First-principles data

- monoclinic H4 Ti1 Zr1 (C2/m, #12), -1% biaxial strain in the (001) plane: DFT-PBE atomic volume 8 A^3/atom
- orthorhombic Ba1 Cu2 O4 Sr1 (Amm2, #38), +0.8% uniaxial strain along [100]: DFT-PBE atomic volume 16 A^3/atom
- rocksalt indium nitride (Fm3̄m, #225): rVV10 atomic volume 13 A^3/atom; vs lab value: InN (P63mc): volume 15.39 Å³/atom (diffraction)
- rhombohedral Al1 Au1 O4 Zn1 (R3m, #160), at 16 GPa: DFT-PBEsol atomic volume 11 A^3/atom
- EuFe3Al9 (C2/m): PBE+U atomic volume 15 A^3/atom
- rhombohedral Cd2 S1 Se1 (R3m, #160): DFT-PBEsol atomic volume 26 A^3/atom
- tetragonal Hf3 O8 Zr1 (I4̄2m, #121), +1% uniaxial strain along [001]: MACE-MPA-0 (machine-learned potential) atomic volume 11 A^3/atom
- tetragonal Ba2 O9 Sr1 Ti3 (P4mm, #99), -0.8% biaxial strain in the (001) plane: DFT-PBE atomic volume 13 A^3/atom
- rhombohedral Al2 As1 P1 (R3m, #160), -1.2% biaxial strain in the (0001) plane: DFT-PBEsol atomic volume 21 A^3/atom
- monoclinic Mo1 Ta1 W2 (P2/m, #10), +1% uniaxial strain along [010]: EAM (force field) atomic volume 16 A^3/atom
- delafossite CuRhO₂ (R3̄m, #166), +3.6% biaxial strain in the (0001) plane: PET-OMAD-S (machine-learned potential) atomic volume 12 A^3/atom; vs lab value: unstrained CuRhO2 (R-3m): volume 11.71 Å³/atom (diffraction)
- LuFe2O4 (C2/m), +2% biaxial strain in the (001) plane: MACE-MPA-0 (machine-learned potential) atomic volume 13 A^3/atom; vs lab value: unstrained LuFe2O4 (R-3m): volume 12.34 Å³/atom (diffraction)